First-principles data

r2SCAN+D3(BJ) gives HfZr3Sn2S4Se8 (space group Cm) a theoretical density of 5.428 g/cm³, an average nearest-neighbor distance of 2.632 Å, a unit-cell parameter a of 37.06 Å, a b lattice parameter of 3.749 Å, a lattice parameter c of 6.484 Å and a lattice parameter β (conventional cell) of 100.1 deg.
GGA-PBEsol predicts that Al4Co4Ni4CuAg3 (space group Immm) has a theoretical density of 8.210 g/cm³, an average nearest-neighbor distance of 2.483 Å, a unit-cell parameter a of 6.620 Å, a b lattice parameter of 7.639 Å, a lattice parameter c of 7.724 Å and an avg. distance from Cu to its 12 NNs of 2.546 Å.
r²SCAN gives VCu3 (space group I4/mmm) a theoretical density of 8.404 g/cm³, an average nearest-neighbor distance of 2.493 Å and an avg. distance from Cu to its 12 NNs of 2.621 Å.
HSE06 gives YAP (YAlO3) a theoretical density of 5.373 g/cm³, an average nearest-neighbor distance of 1.970 Å, a unit-cell parameter a of 5.328 Å, a b lattice parameter of 7.360 Å, a lattice parameter c of 5.166 Å and an avg. distance from Y to its 8 NNs of 2.396 Å. Experiment gives it a density of 5.35 g/cm³ (orthorhombic, single crystal, undoped) and a = 5.329, b = 7.37, c = 5.178 Å (single crystal, single-crystal X-ray diffraction, on the paper's own axes).
r²SCAN predicts that La4Te2SeS5 (space group P1) has a theoretical density of 5.570 g/cm³, an average nearest-neighbor distance of 2.788 Å, a unit-cell parameter a of 4.266 Å, a b lattice parameter of 8.536 Å, a lattice parameter c of 8.600 Å and an average Se nearest-neighbor distance of 2.311 Å.
r²SCAN predicts that Pt3CuNiAl3 (space group I4mm) has a theoretical density of 11.70 g/cm³, an average nearest-neighbor distance of 2.515 Å, a unit-cell parameter a of 5.554 Å, a lattice parameter c of 14.51 Å, an avg. distance from Cu to its 12 NNs of 2.721 Å and an avg. distance from Ni to its 12 NNs of 2.712 Å.
r²SCAN predicts that Sc3AsSeS (space group Imm2) has a theoretical density of 4.543 g/cm³, an average nearest-neighbor distance of 2.646 Å, an avg. distance from Se to its 6 NNs of 2.750 Å and an avg. distance from S to its 6 NNs of 2.655 Å.
GGA-PBEsol predicts that FeCo5Au2N2 (space group I4/mmm) has a theoretical density of 11.84 g/cm³, an average nearest-neighbor distance of 2.047 Å, a unit-cell parameter a of 5.343 Å, a lattice parameter c of 7.588 Å, an avg. distance from Co to its 2 NNs of 1.889 Å and an avg. distance from Fe to its 2 NNs of 1.907 Å.
r²SCAN gives Y3Ga2SnGe (space group Cm) a theoretical density of 6.052 g/cm³, an average nearest-neighbor distance of 2.743 Å, a unit-cell parameter a of 10.97 Å, a b lattice parameter of 4.268 Å, a lattice parameter c of 7.634 Å and a lattice parameter β (conventional cell) of 113.4 deg.
r²SCAN gives Zr2Ta3Si4 (space group P21/c) a theoretical density of 9.366 g/cm³, an average nearest-neighbor distance of 2.564 Å, a unit-cell parameter a of 6.856 Å, a b lattice parameter of 6.850 Å, a lattice parameter c of 6.699 Å and a lattice parameter β (conventional cell) of 109.2 deg.
r2SCAN+D3(BJ) predicts that Ga8Te5SeS2 (space group Pm) has a theoretical density of 5.046 g/cm³, an average nearest-neighbor distance of 2.473 Å, a unit-cell parameter a of 6.743 Å, a b lattice parameter of 3.922 Å, a lattice parameter c of 16.66 Å and a lattice parameter β (conventional cell) of 91.26 deg.
r²SCAN predicts that MoWNi6Ga4 (space group I4/mmm) has a theoretical density of 10.29 g/cm³, an average nearest-neighbor distance of 2.509 Å, a unit-cell parameter a of 3.858 Å, a lattice parameter c of 19.75 Å, an avg. distance from W to its 12 NNs of 2.664 Å and an avg. distance from Mo to its 12 NNs of 2.664 Å.